Simulation summary

ordered Sn<sub>0.5</sub>Si<sub>0.5</sub>O<sub>2</sub> (space group P2<sub>1</sub>/c, monoclinic) (under an applied pressure of 2 GPa) was studied in PET-MAD-S 1.6 (machine-learned potential), where its average volume per atom equals 9.7 A^3/atom. layered hexagonal aluminium nitride (space group P6<sub>3</sub>/mmc, hexagonal) was studied in PBEsol, where its heat of formation equals -1.43 eV/atom. When AlN (hexagonal, P63mc) is measured, the formation enthalpy is -318 kJ/mol (298.15 K). Within PBEsol, PdNi<sub>3</sub>GeSi<sub>3</sub> (space group Pm, monoclinic) is found to have an average volume per atom of 12.9 A^3/atom. NbCrC (space group P3m1, trigonal) was studied in SevenNet-l3i5 (machine-learned potential), where its polycrystalline shear modulus in the Voigt-Reuss-Hill approximation equals 50.90 GPa, its Hill-averaged Young's modulus equals 141.3 GPa, its elastic tensor component C<sub>11</sub> equals 273.9 GPa, its elastic tensor component C<sub>12</sub> equals 155.2 GPa, its elastic tensor component C<sub>13</sub> equals 180.6 GPa and its elastic tensor component C<sub>33</sub> equals 341.9 GPa. SmZnSi (space group P4/nmm, tetragonal) was studied in PBE, where its heat of formation equals -0.49 eV/atom. Within PET-OMat-S (machine-learned potential), MgYGaSnN4 (space group Pm) (on the lattice of MgInGaSnN4) is found to have a bulk modulus B of 141 GPa. tin antimonide (SnSb) (space group P4/mmm, tetragonal) (uniaxial ε_[110] = +1.5%, ε<sub>⊥</sub> = 0) was studied in PBE, where its average distance from each atom to its closest neighbor equals 3.110 angstrom, its shortest center-to-vertex distance in the Sb coordination polyhedron equals 3.110 angstrom and its d<sub>max</sub> from Sb to its first coordination shell equals 3.115 angstrom. zincblende zinc monosulfide (space group F-43m, cubic) was studied in PBEsol, where its polycrystalline shear modulus in the Voigt-Reuss-Hill approximation equals 34.54 GPa, its Hill-averaged Young's modulus equals 90.64 GPa, its elastic tensor component C<sub>11</sub> equals 108.2 GPa, its elastic tensor component C<sub>12</sub> equals 66.45 GPa and its elastic tensor component C<sub>44</sub> equals 48.40 GPa. In the lab, it shows a shear modulus of 33 GPa (cubic, polycrystal, 293 K), a Young's modulus of 75 GPa (zincblende), a C11 of 98.1 GPa (zinc blende), a C12 of 65 GPa (sphalerite, single crystal, 298 K) and a C44 of 43.6 GPa (cubic, single crystal). Within PBEsol, MgNi<sub>2</sub>In (space group Fm-3m, cubic) (lattice parameters set to MgAg<sub>2</sub>In values) is found to have an average distance from each atom to its closest neighbor of 2.874 angstrom and an avg. NN distance at the Ni site (8 neighbors) of 2.874 angstrom. Within PBEsol, SnGe<sub>4</sub>SSe<sub>4</sub> (space group C2/m, monoclinic) ((001) biaxial strain, ε = +0.5%) is found to have a lattice parameter a of 13.18 angstrom, a unit cell dimension b of 3.971 angstrom, a lattice parameter c of 9.679 angstrom, a density ρ of 5.703 g/cm^3, an average distance from each atom to its closest neighbor of 2.736 angstrom and a shortest center-to-vertex distance in the Sn coordination polyhedron of 2.877 angstrom. ordered Ge<sub>0.2</sub>Si<sub>0.8</sub> (space group Cm, monoclinic) was studied in Tersoff (force field), where its average volume per atom equals 20.5 A^3/atom. Within PBEsol, FeCo<sub>5</sub> (space group P2/m, monoclinic) is found to have a total magnetic moment per atom of 1.74 μB/atom. Within revPBE+D3(BJ), Cu<sub>2</sub>InGaO<sub>4</sub> (space group P2/m, monoclinic) is found to have an average volume per atom of 12.6 A^3/atom. fluorite-type LaH2 (space group Fm-3m) was studied in rev-vdW-DF2, where its elastic tensor component C<sub>44</sub> equals 49.18 GPa, its ν<sub>VRH</sub> equals 0.291, its speed of sound (longitudinal, polycrystalline) equals 4.704 km s⁻¹, its isotropic aggregate V<sub>S</sub> equals 2.556 km s⁻¹ and its θ<sub>D</sub>^el equals 344.5 K. Experimentally, LaH2 (Fm-3m) has a Debye temperature of 348 K (calorimetric, low-temperature heat capacity). A two-dimensional crystal of WSSe (strained +1.6% along both in-plane axes) was studied in GFN1-xTB (tight binding) (remark: without LO-TO splitting), where its maximum zone-center phonon frequency (no LO-TO splitting) equals 414 1/cm. trigonal elemental selenium (space group P3<sub>2</sub>21, trigonal) was studied in PBEsol (remark: doubtful), where its speed of sound (longitudinal, polycrystalline) equals 3.222 km s⁻¹ and its isotropic aggregate V<sub>S</sub> equals 1.919 km s⁻¹. In experiments on it, the longitudinal speed of sound is 3350 m/s (293 K). In experiments on Se (amorphous), the transverse speed of sound is 0.96 km/s (290 K). TaSbS5 (space group I4mm) was studied in MACE-MPA-0 (machine-learned potential) (remark: without LO-TO splitting), where its maximum zone-center phonon frequency (no LO-TO splitting) equals 443 1/cm. Within PBE+U, Sr<sub>2</sub>HoMn<sub>3</sub>O<sub>7</sub> (space group Pmmm, orthorhombic) is found to have an average volume per atom of 13.8 A^3/atom. magnesium tin nitride (MgSnN<sub>2</sub>) (space group R3m, rhombohedral) was studied in PET-OMAD-S (machine-learned potential), where its heat of formation equals -0.34 eV/atom. orthorhombic tridymite (SiO2) (space group C2221) (-0.75% biaxial strain in the (001) plane) was studied in PBEsol, where its average volume per atom equals 15.2 A^3/atom. Experimentally, unstrained SiO2 (C2221) has a volume of 15.08 Å³/atom (diffraction). Within PBE, Pb<sub>3</sub>HfTi<sub>2</sub>O<sub>9</sub> (space group P-3m1, trigonal) ((10-10) biaxial strain, ε = -3%) is found to have a lattice parameter c of 6.857 angstrom, a density ρ of 9.025 g/cm^3, an average distance from each atom to its closest neighbor of 2.109 angstrom, a shortest center-to-vertex distance in the Hf coordination polyhedron of 2.062 angstrom, a d<sub>max</sub> from Hf to its first coordination shell of 2.075 angstrom and an out-of-plane strain ε<sub>⊥</sub> for the (10-10) orientation of 2.207 %. In<sub>5</sub>ScN<sub>6</sub> (space group Cm, monoclinic) was studied in PET-MAD-S 1.6 (machine-learned potential), where its heat of formation equals -0.41 eV/atom. Within HSEsol, a two-dimensional crystal of ordered TiSe<sub>0.25</sub>S<sub>1.75</sub> is found to have an E<sub>vac</sub> − E<sub>CBM</sub> of 5.56 eV. Within r2SCAN, FePI (space group Pmn2<sub>1</sub>, orthorhombic) (remark: without LO-TO splitting) is found to have a maximum zone-center phonon frequency (no LO-TO splitting) of 389 1/cm. Within PBEsol, ordered Ga<sub>0.75</sub>Al<sub>0.25</sub>N (space group P3m1, trigonal) ((0001) biaxial strain, ε = +1%) is found to have a harmonic mean of the directional hole effective masses of 0.488 m_e. Within WC, HgLa<sub>2</sub>GeO<sub>6</sub> (space group P4/mmm, No. 123) is found to have a heat of formation of -2.00 eV/atom. Within BLYP, CoCuSi<sub>4</sub> (space group R-3m, rhombohedral) is found to have a calculated band-gap energy of 0.00 eV. Within LDA, WC-type molybdenum monocarbide (remark: without LO-TO splitting) is found to have a maximum zone-center phonon frequency (no LO-TO splitting) of 625 1/cm. Within PBE, Bi2Mn2O3Se2 (space group I4/mmm) (+3% uniaxial strain along [100], other dimensions held) (remark: not the ground state) is found to have an average distance from each atom to its closest neighbor of 2.339 angstrom, a shortest center-to-vertex distance in the Bi coordination polyhedron of 2.364 angstrom and a d<sub>max</sub> from Bi to its first coordination shell of 2.396 angstrom. Cd<sub>3</sub>Zn<sub>3</sub>S<sub>5</sub>Se (space group Cm, monoclinic) was studied in GLLB-SC, where its calculated lowest direct bandgap equals 2.575 eV. ordered In<sub>0.75</sub>Al<sub>0.25</sub>Sb (space group Cm, monoclinic) (ordering with Cm symmetry, 38% of pairs unlike) was studied in PBE0 (remark: doubtful: the k-mesh, or the interpolation on it, may be too coarse), where its calculated band-gap energy equals 1.19 eV. Ba<sub>2</sub>LaCo<sub>3</sub>O<sub>7</sub> (space group Pmmm, orthorhombic) was studied in vdW-DF2, where its heat of formation equals -2.39 eV/atom.